Simulation summary

When molybdenum (-1.6% (001) biaxial strain) is calculated with PW91, the calculated VBM–CBM gap is 0.00 eV. In experiments on unstrained Mo (Im-3m), the band gap is 0 eV (a metal, no gap).

When rock-salt RbF (Fm-3m) (at 3 GPa) is calculated with DFT (PBE) (remark: doubtful), the reciprocal of the direction-averaged inverse hole effective mass is 2.627 m₀.

We ran DFT-LDA on potassium chloride (P = 2 GPa) and found that its m_e* is 0.41 m₀. When KCl (Fm-3m) at ambient pressure is measured, the electron mass is 0.92 m_e (polaron, cyclotron resonance).

We ran DFT (PBEsol) on NiAsS (P213) and found that its DOS within ~0.4 eV of E_F is 0.491 states/eV per atom, its G_H is 68.11 GPa, its Young's modulus (Voigt–Reuss–Hill average) is 173.9 GPa, its C11 is 245.7 GPa, its C12 is 71.91 GPa and its C44 is 57.84 GPa.

We ran DFT (PBE) on Al₅Co (P2/m, No. 10) and found that its atomic volume is 14.7 Å³ per atom.

When rock-salt strontium sulfide is calculated with DFT (PBEsol), the density is 3.722 g/cm3, the avg. NN distance r_NN is 2.989 Å, the lattice parameter along the a axis is 5.978 Å and the average distance from the Sr site to its 6 nearest neighbors is 2.989 Å. When it is measured, the density is 3.67 g/cm³ (x-ray) and a = 6.02 Å (cubic).

When CNTiW (P4/mmm, No. 123) is calculated with DFT (PBEsol) (remark: doubtful), the ⟨v_F⟩ is 6.893 10⁵ m/s.

When MoNTi (P3m1, No. 156) is calculated with r2SCAN meta-GGA, the E_f is -0.94 eV/atom.

We ran DFT (PBE) on hexagonal close-packed zirconium and found that its C13 is 66.15 GPa, its C33 is 164.1 GPa, its C44 is 25.33 GPa, its ν_H is 0.339, its polycrystalline longitudinal sound velocity is 4.635 km s⁻¹ and its transverse wave speed c_T in a polycrystalline solid is 2.290 km s⁻¹. Measurements on it find a C13 of 65.3 GPa (single crystal, 298 K), a C33 of 165 GPa (hexagonal, single crystal, 298 K), a C44 of 32.07 GPa (α, hcp, single crystal, 292.85 K, adiabatic), a Poisson's ratio of 0.33 (α, hcp, polycrystal), a longitudinal speed of sound of 4.65 km/s (polycrystal, 293 K) and a transverse speed of sound of 2250 m/s (hexagonal, 298 K).

When zinc-blende GaP (F-43m) (-2.25% biaxial strain in the (001) plane) is calculated with r2SCAN meta-GGA, the m_e* is 0.31 m₀. When GaP (F-43m) is measured, the electron mass is 0.25 m_e (n-type, cyclotron mass, B along [100], pulsed-field cyclotron resonance).

We ran DFT (PBEsol) on NaN3 (R-3m) (-1.6% biaxial strain in the (0001) plane) and found that its lowest ω_opt(Γ) (< 0 if imaginary) is 128.7 cm⁻¹.

When SnGeO4 (Cmmm) is calculated with PBE0@PBE, the calculated VBM–CBM gap is 3.51 eV.

When TiAlN2 (I-42d) is calculated with PET-OMAD-S (machine-learned potential), the atomic volume is 11.2 Å³ per atom.

When GeSiW (Fdd2, No. 43) is calculated with revPBE, the DOS within ~0.2 eV of E_F is 0.377 states/eV per atom.

We ran PBEsol on HSE06 bands + SOC on 2H-silicon carbide (-1.6% (112̄0) biaxial strain) and found that its direction-averaged μ_e at room temperature is 1543 cm2/V·s, its electron mobility at room temperature averaged over directions in the strained plane is 1651 cm2/V·s, its electron mobility perpendicular to the strained plane at room temperature is 1329 cm2/V·s, its orientation-averaged mobility of holes at room temperature is 263.9 cm2/V·s, its average hole drift mobility in the plane of strain at room temperature is 323.1 cm2/V·s and its hole mobility μ_h normal to the plane of strain at room temperature is 145.4 cm2/V·s. As measured, SiC (4H, P63mc) has a hole mobility of 0.012 m²/(V s) (300 K, undoped). As measured, unstrained SiC (α, 6H, P63mc) has an electron mobility of 400 cm²/(V s) (298 K).

When ordered Ga₀.₅Al₀.₅N (R3̄m, No. 166) (+0.8% uniaxial deformation along [0001]) is calculated with DFT (PBEsol), the G_H is 175.5 GPa, the Young's modulus (Voigt–Reuss–Hill average) is 424.1 GPa, the C11 is 542.3 GPa, the C12 is 120.8 GPa and the C13 is 67.93 GPa.

We ran DFT-LDA on CdSeTeZn (R3m, No. 160) and found that its E_f is -0.42 eV/atom.

When Cu₂La (P6/mmm, No. 191) (P = 7.5 GPa) is calculated with r2SCAN meta-GGA, the DOS within ~0.2 eV of E_F is 0.563 states/eV per atom, the ⟨v_F⟩ is 5.716 10⁵ m/s, the Drude plasma energy ħω_p averaged over directions is 5.517 eV, the ω_p (basal plane) is 5.890 eV, the c-axis unscreened plasma energy is 4.684 eV and the (ρλ)_avg over directions is 10.64 10⁻¹⁶ Ω m².

When L11 CuPt (R3̄m, No. 166) (uniaxial [0001] strain of +4.5%, laterally clamped) is calculated with DFT (PBEsol), the ρ(300 K) is 3.8 micro-ohm cm.

When Ti2CN (P-6m2) is calculated with r2SCAN meta-GGA, the DOS within ~0.2 eV of E_F is 0.350 states/eV per atom, the ⟨v_F⟩ is 4.608 10⁵ m/s, the Drude plasma energy ħω_p averaged over directions is 4.304 eV, the ω_p (basal plane) is 3.244 eV, the c-axis unscreened plasma energy is 5.876 eV and the (ρλ)_avg over directions is 13.29 10⁻¹⁶ Ω m².

We ran DFT (PBEsol) on rutile magnesium fluoride (P4₂/mnm, No. 136) and found that its C33 is 201.3 GPa, its C44 is 53.16 GPa, its ν_H is 0.281, its polycrystalline longitudinal sound velocity is 7.345 km s⁻¹, its transverse wave speed c_T in a polycrystalline solid is 4.052 km s⁻¹ and its θ_D from elastic constants is 606.4 K. When it is measured, the C33 is 201 GPa (single crystal), the C44 is 55.2 GPa (single crystal, 298 K, ultrasonic pulse), the Poisson's ratio is 0.28 (298 K), the longitudinal speed of sound is 7.4 km/s (rutile, polycrystal), the transverse speed of sound is 4.164 km/s (rutile, polycrystal, 298 K, ultrasonic pulse) and the Debye temperature is 602 K (rutile, from elastic constants).

When D022 tantalum trialuminide is calculated with DFT (PBEsol), the atomic volume is 15.6 Å³ per atom. Experimentally, it has a volume of 15.75 Å³/atom (293 K, diffraction).

When CHfN₂Ti₂ (I4/mmm, No. 139) is calculated with DFT (PBEsol), the C33 is 637.9 GPa, the C44 is 178.3 GPa, the Drude plasma energy ħω_p averaged over directions is 6.228 eV, the ω_p (basal plane) is 6.082 eV, the c-axis unscreened plasma energy is 6.511 eV and the (ρλ)_avg over directions is 8.394 10⁻¹⁶ Ω m².

We ran PET-OMAD-S (machine-learned potential) on ordered Ta₀.₅Nb₀.₅ (P4/nmm, No. 129) (remark: without LO-TO splitting) and found that its highest-frequency Γ mode without LO–TO splitting is 200 cm⁻¹.

When 3R-CuO₂Rh is calculated with r2SCAN meta-GGA, the lattice parameter along the a axis is 3.089 Å, the lattice parameter c is 17.07 Å, the density is 7.008 g/cm3, the avg. NN distance r_NN is 1.887 Å, the shortest center-to-vertex distance in the Rh coordination polyhedron is 2.051 Å and the maximum distance from Rh to its first-shell neighbors is 2.051 Å. As measured, it has a = 3.082, c = 17.094 Å (powder X-ray diffraction at room temperature).

We ran r2SCAN meta-GGA on C₂HfSn (P4̄m2, No. 115) and found that its atomic volume is 16.1 Å³ per atom.

When AlInO₃ (R3m, No. 160) (-1.2% (0001) biaxial strain) is calculated with DFT (PBEsol), the K_0 is 209 GPa.

When WZ aluminum arsenide is calculated with DFT (PBE), the calculated VBM–CBM gap is 1.66 eV. Experimentally, AlAs (cubic, F-43m) has a band gap of 2.16 eV (indirect).

When ordered ZnS₀.₅Se₀.₅ (P3m1, No. 156) (+1.6% (0001) biaxial strain) is calculated with Stillinger-Weber (force field), the atomic volume is 21.8 Å³ per atom.

We ran PBE0@PBE on fluorite calcium fluoride (+4.5% (001) biaxial strain) and found that its calculated smallest valence-to-conduction band gap at the same k-point is 9.812 eV. Measurements on unstrained CaF2 (Fm-3m) find a smallest direct gap of 12.1 eV (far-UV reflectance).

We ran r2SCAN meta-GGA on BaMgS₂ (P4/mmm, No. 123) (remark: doubtful: it includes the strain energy of another functional's geometry) and found that its E_mix (ref. MgS and BaS, both Fm3̄m) is 394.8 meV/atom.

We ran DFT (PBEsol) on ordered BeTe₀.₂₅S₀.₇₅ (P4̄3m, No. 215) and found that its K_0 is 84 GPa.